DFT results

GGA-PBEsol predicts that orthorhombic ordered Cd0.2Zn0.8S0.2Se0.8 (Imm2) has a hole effective mass (harmonic mean over directions) of 0.242 m₀.

DFT-LDA predicts that Ge2Sc2Se5 (P-3m1) has a hole effective mass (harmonic mean over directions) of 0.653 m₀.

GGA-PBEsol gives monoclinic HfGe2Si3N8 (C2) (remark: doubtful) a hole effective mass (harmonic mean over directions) of 1.550 m₀.

mBJ predicts that monoclinic ordered Sc0.5In0.375Ga0.125N (Pm) has a hole effective mass (harmonic mean over directions) of 0.585 m₀.

mBJ gives Ga5ScN6 (R3) (on the lattice of Ga5AlN6) a hole effective mass (harmonic mean over directions) of 0.827 m₀.

GGA-PBE predicts that monoclinic SnMgGe2N4 (Cm) (under biaxial strain of -2.4% in the (001) plane) has a hole effective mass (harmonic mean over directions) of 0.736 m₀.

GGA-PBE gives Cd4Pb2S3Se3 (P3m1) (remark: doubtful) a hole effective mass (harmonic mean over directions) of 0.828 m₀.

WC gives wurtzite silicon carbide (uniaxial strain ε = -0.75% along [11-20]) a hole effective mass (harmonic mean over directions) of 0.706 m₀. As measured, unstrained SiC (phase not stated) has a hole mass of 1 m_e.

GGA-PBE predicts that ZnSiO3 (Pmn21) (remark: doubtful) has a hole effective mass (harmonic mean over directions) of 2.599 m₀.

PBE+SOC predicts that cubic cesium lead tribromide has a hole effective mass (harmonic mean over directions) of 0.118 m₀. As measured, CsPbBr3 (Pnma) has a hole mass of 0.24 m_e (single crystal, angle-resolved photoelectron spectroscopy).

GGA-PBEsol gives CaZnO2 (R-3m) a hole effective mass (harmonic mean over directions) of 0.836 m₀, an isotropic shear modulus μ (Hill approximation) of 40.99 GPa, a VRH Young's modulus of 112.4 GPa, a structural energy difference relative to the I41/amd form of 16.83 meV atom⁻¹ and a Hill-averaged Poisson ratio of 0.371.

DFT-LDA predicts that orthorhombic ordered Zr0.5Hf0.5O2 (Pmmn) (same cell size and shape as ZrTiO4) has a hole effective mass (harmonic mean over directions) of 0.993 m₀.

GGA-PBEsol predicts that monoclinic InGaScAlO6 (Cm) (remark: doubtful) has a hole effective mass (harmonic mean over directions) of 2.485 m₀.

SCC-DFTB (tight binding) gives 2H-silicon (under biaxial strain of +4.5% in the (0001) plane) a hole effective mass (harmonic mean over directions) of 0.130 m₀, an E_strained − E_unstrained of 53.93 meV atom⁻¹ and a direction-averaged in-plane stress σip (positive for tension) of 8.830 GPa. When unstrained Si (Fd-3m) is measured, the hole mass is 0.49 m_e (300 K).

DFT-LDA gives K2TaNbO6 (Amm2) (remark: doubtful) a hole effective mass (harmonic mean over directions) of 1.465 m₀.

GGA-PBE predicts that wurtzite gallium(III) nitride has a hole effective mass (harmonic mean over directions) of 0.381 m₀. When it is measured, the hole mass is 0.8 m_e (wurtzite).